LDA gives HfTi3Si2Ge2 (Pm, no. 6) a DOS within ~0.2 eV of E_F of 0.300 states/eV per atom. SCAN gives Cr2In (I4/mmm) (+1.8% shear strain between [100] and [001]) a DOS within ~0.2 eV of E_F of 0.728 states/eV per atom and a mean Fermi speed of 3.613 10⁵ m/s. r²SCAN predicts that cubic V3Si (ε_biax = -0.5% in the (111) plane) has a DOS within ~0.2 eV of E_F of 1.424 states/eV per atom, a strain energy per atom of 0.472 meV per atom and an average in-plane stress (tensile positive) of -1.377 GPa. r²SCAN gives WVO4 (I-4m2) a DOS within ~0.2 eV of E_F of 0.334 states/eV per atom. GGA-PBEsol gives ZrWGe2 (Immm, no. 71) a DOS within ~0.2 eV of E_F of 0.523 states/eV per atom and a mean Fermi speed of 5.769 10⁵ m/s. r²SCAN predicts that Sc2GaPAs2 (P-6m2, no. 187) has a DOS within ~0.2 eV of E_F of 0.292 states/eV per atom. GGA-PBEsol predicts that YZn (Pm-3m, no. 221) (at the lattice parameters of YCu) has a DOS within ~0.2 eV of E_F of 1.161 states/eV per atom, a mean Fermi speed of 2.736 10⁵ m/s, a Hill shear modulus of 39.37 GPa, a Hill-averaged Young's modulus of 103.0 GPa, an elastic stiffness coefficient c11 of 119.2 GPa and an elastic stiffness coefficient c12 of 74.29 GPa. Experiment gives unstrained YZn (Pm-3m) a C11 of 94 GPa and a C12 of 46.5 GPa (single crystal, single-crystal measurement). optB88-vdW predicts that BaNbMnSb2 (I-4m2, no. 119) has a DOS within ~0.2 eV of E_F of 0.555 states/eV per atom, an electron spin polarization in an energy window around E_F of -30.18 % and a maximum local spin moment of 3.015 μB. GGA-PBEsol gives RuSi2 (Fm-3m, no. 225) (at the lattice parameters of NiSi2) a DOS within ~0.2 eV of E_F of 0.610 states/eV per atom, a mean Fermi speed of 6.447 10⁵ m/s, an elastic stiffness coefficient c11 of 292.1 GPa, an elastic stiffness coefficient c12 of 324.2 GPa and an elastic stiffness coefficient c44 of -30.48 GPa. rVV10 gives HfPtTe4 (P2/m, no. 10) (under an applied pressure of 4 GPa) a DOS within ~0.2 eV of E_F of 0.389 states/eV per atom. PW91 gives Mn2RuNbO6 (R3, no. 146) (remark: not the ground state) a DOS within ~0.2 eV of E_F of 0.368 states/eV per atom, an electron spin polarization in an energy window around E_F of 99.87 % and a maximum local spin moment of 4.167 μB. WC predicts that CsCl-type YMg has a DOS within ~0.2 eV of E_F of 1.260 states/eV per atom and a mean Fermi speed of 3.004 10⁵ m/s.